- Cu3Si3B2 in P-1: DFT-r2SCAN E_form 0.02 eV per atom
- CoMoF7 in P-3: r2SCAN+U+rVV10 net magnetization 0.00 μ_B/atom
- ZrNbMn4 in R3m, double counting: fixed, bands: r2scan, kelvin: 600: r2SCAN+DMFT at 600 K with a fixed double counting, paramagnetic band gap of the paramagnetic state from DMFT 0.0 eV, maximum persistent local moment μ_loc (one Cartesian component, paramagnetic DMFT) 1.23 Bohr magnetons, maximum DMFT instantaneous local moment √⟨m_z²⟩ 2.40 Bohr magnetons
- CuZnVO4 in R3: r2SCAN+U+rVV10 theoretical bandgap energy 2.08 eV
- wurtzite magnesium sulphide: r2SCAN+rVV10 density 2.08 g cm⁻³, E_coh 4.10 eV per atom; vs observed: MgS (Fm-3m): density 2.68 g/cm³ (pycnometry), cohesive energy 739 kJ/mol (heats of formation)
- AlBN2 in Cmc2_1: DFT-r2SCAN average volume per atom 9.6 Å³/atom
- Ag26W7O34 in P2: DFT-r2SCAN r2SCAN electronic dielectric constant 6.05
- ordered Sr0.2Ca0.8O in I4/m: SCAN E_form -3.17 eV per atom
- Ra4BaThNb2O12 in C2/m, spin-restricted: DFT-HSE06 density 8.02 g cm⁻³
- Mo2FeBe2 in P4/mbm: DFT-r2SCAN average volume per atom 11.6 Å³/atom
- ZnCO3·5H2O in P-1: r2SCAN+rVV10 average volume per atom 7.7 Å³/atom
- Y2ScH6 in I4/mmm: DFT-r2SCAN E_form -0.77 eV per atom
- Sr2Cu8Fe6O15 in C2: r2SCAN+U site magnetic moment (max.) 3.69 Bohr magnetons, μ_0M 0.00 T, energetic preference for ferromagnetism over the lowest-lying alternative ordering -263 meV per magnetic atom
- Cu2ZnCr8TiS16 in P-4m2: DFT-r2SCAN density 3.92 g cm⁻³, ΔE vs. competing phases 8 meV per atom, E_coh 4.21 eV per atom
- Ni7Cu in Fm-3m, u: 6.0, double counting: fixed, bands: pbesol, kelvin: 600: PBEsol+DMFT at 600 K with U = 6 eV and a fixed double counting magnetic-ion share of the DMFT DOS at the gap edge where that share is smaller (0 if gapless or if a wide band sets the gap) 0.00 %
- TiGa3Si2 in Pmm2: DFT-r2SCAN density 5.09 g cm⁻³, ΔE vs. competing phases 31 meV per atom, E_coh 4.00 eV per atom, DOS at E_F 0.26 per eV per atom
- gallia (Ga2O3) in Fddd: DFT-r2SCAN average volume per atom 10.3 Å³/atom; vs observed: Ga2O3 (C2/m): volume 10.44 Å³/atom (273 K, diffraction)
- Ra3SrV2W2O12 in R-3: DFT-HSE06 net magnetization 0.00 μ_B/atom
- Fe5Co2 in R-3m, (10-10) surface: DFT-r2SCAN surface energy 2.86 J/m²
- Be4P2S in P42/nmc: DFT-HSE06 theoretical bandgap energy 1.46 eV
- ZnRu2O5 in Cc: DFT-r2SCAN theoretical minimum vertical gap between the valence and conduction bands 0.38 eV
- NaSrP in Pnma: the relaxation of a second structure type (r2SCAN) ΔE_g^DFT (initial phase → half-Heusler) 0.14 eV, [V(half-Heusler) − V(initial)]/V(initial) 14.2 %
- NaCoTaO4 in Pc: r2SCAN+U average volume per atom 11.9 Å³/atom
- LiLa3TiO7 in P2_1: DFT-r2SCAN net magnetization 0.00 μ_B/atom
- Nd2Tb4O8(O2) in C2/m: DFT-r2SCAN E_form -3.53 eV per atom
- NiCoIr2O6 in Pmmm: r2SCAN+U E_form -1.05 eV per atom
- Fe2CrVO6 in R3: r2SCAN+U site magnetic moment (max.) 3.89 Bohr magnetons, μ_0M 0.58 T, energetic preference for ferromagnetism over the lowest-lying alternative ordering -157 meV per magnetic atom
- Cu4FeTiO6 in Cm: r2SCAN+U average volume per atom 11.5 Å³/atom
- MoReC in P6_3mc: DFT-r2SCAN G 153 GPa, E-modulus 401 GPa
- Na3CaY3Te7 in R3m, (0001) surface plane: r2SCAN+rVV10 (remark: may be polar) surface energy 0.50 J/m²
- AlB3C3 in R-3c: diffusion Monte Carlo on cohesion (with LDA's fixed nodes) diffusion Monte Carlo cohesive energy 6.38 eV per atom
- Ti2MnZnGa4 in P4/mmm: DFT-PBEsol E_form -0.38 eV per atom